ScZrOs2 (Fm-3m)
functional: the Boltzmann equation for a metal (r²SCAN, scaled by Ziman's formula, with PBEsol's spin-orbit correction)
phonon contribution to the resistivity at 77 K from Ziman's formula with the r2SCAN functional and any spin-orbit coupling (SOC) correction: 1.20 μΩ cm

trigonal BrGeI (P3m1, trigonal)
functional: a calculation of effective masses (r²SCAN on HSE06+D3's structure, without spin-orbit coupling)
lightest principal electron mass: 0.29 mₑ
electron effective mass in the heaviest direction: 1.44 mₑ
electron density-of-states effective mass: 0.46 mₑ
interband spacing to the next-higher band at the electron band edge: 0.70 eV
minimum interband spacing to the next-higher band over near-edge electron states: 0.63 eV
abs(Ec↑ − Ec↓): 0.00 eV

orthorhombic BGa3O6(0 1 1) surface (Pnma, orthorhombic)
functional: DFT (r2SCAN)
E_vac − E_VBM: 7.3 eV

tetragonal Cu5MgO8 (I-4m2, tetragonal)
functional: r²SCAN+U
phonon mean free path at 50% cumulative lattice thermal conductivity at 300 K (BTE, r2SCAN+U): 95.9 nm
4-phonon to total scattering rate ratio τ_4ph⁻¹/τ_tot⁻¹ for heat-carrying modes (phonon BTE, r2SCAN+U, 300 K): 7.5 %

orthorhombic SbSc6Se4(1 3 0) surface (Cmcm, orthorhombic)
functional: DFT-PBEsol
surface energy σ: 0.7 J/m^2

Ni3Sn (P63/mmc)
functional: DFT (r2SCAN)
cell volume per atom: 13 Å³ per atom
experimental value: volume = 12.89 Å³/atom (diffraction)

Li2Ag7Ga3 (I4/mmm)
functional: isotropic Eliashberg theory in PBEsol
isotropic Migdal–Eliashberg critical temperature: 0.4 K

rhombohedral GaO4ScZn (R3m, rhombohedral)
functional: DFT (r2SCAN)
ρ_calc: 5.14 g/cc
signed distance to the hull of all other phases (positive above): 36 meV atom⁻¹
cohesive energy: 5.40 eV per atom